Computed values

| crystal | system | theory | calculated band gap [eV] | measured |
|---|---|---|---|---|
| Föppl-structure LiO | +2% isotropic strain within the (11-20) plane | DFT-HSE06 | 4.30 | unstrained LiO (P63/mmc): optical gap 3.0 eV (powder, 295 K, UV/Vis diffuse reflectance) |